First-principles data

Task: estimate the r2SCAN meta-GGA result for Mn2Fe2Co (space group Cm).
Answer: volume 10.1 Å³ per atom

Task: estimate the GGA-PBEsol result for Y8FeSb3TeSe3 (space group C2/m).
Answer: volume 25.9 Å³ per atom

Task: estimate the r2SCAN+D3(BJ) result for tetragonal V8W (space group I4/mmm).
Answer: volume 13.3 Å³ per atom

Task: estimate the GGA-PBEsol result for β-hafnium molybdate.
Answer: volume 12.7 Å³ per atom

Q: What does r2SCAN meta-GGA give for rock-salt ScAs (space group Fm-3m)?
A: The volume is 20.5 Å³ per atom.
When it is measured, the volume is 20.39 Å³/atom (diffraction).

Q: What does TM give for orthorhombic Ta2TiMo5 (space group Fmmm)?
A: The volume is 16.1 Å³ per atom.

Q: What does PET-OMAD-S (machine-learned potential) give for tetragonal ordered InAs0.5Sb0.5 (space group I-42d)?
A: The volume is 31.3 Å³ per atom.

Q: What does r2SCAN meta-GGA give for NaZr3O6 (space group Cm)?
A: The volume is 12.9 Å³ per atom.

Task: estimate the MACE-MPA-0 (machine-learned potential) result for MgPd2Al2 (space group P-1).
Answer: volume 16.4 Å³ per atom

Task: estimate the GGA-PBEsol result for orthorhombic Zr3TaN2 (space group Cmcm).
Answer: volume 15.0 Å³ per atom

Q: What does PET-OMat-S (machine-learned potential) give for BaMnRhAs2 (space group I-4m2)?
A: The volume is 21.7 Å³ per atom.

Q: What does GGA-PBEsol give for monoclinic CoSbP (space group P21/c)?
A: The volume is 15.9 Å³ per atom.

Q: What does MACE-MPA-0 (machine-learned potential) give for monoclinic CsVCl6 (space group C2/m) (remark: doubtful: it relaxed to a cell whose proportions differ from the given one's by over 8%)?
A: The volume is 33.6 Å³ per atom.

Task: estimate the PET-OMat-S (machine-learned potential) result for hexagonal YAgIn (space group P-62m).
Answer: volume 23.6 Å³ per atom

Q: What does r2SCAN meta-GGA give for tetragonal Ti4Pd4Zn (space group I4/mmm)?
A: The volume is 15.3 Å³ per atom.

Q: What does BEEF-vdW give for MnZnGa4O8 (space group F-43m)?
A: The volume is 11.1 Å³ per atom.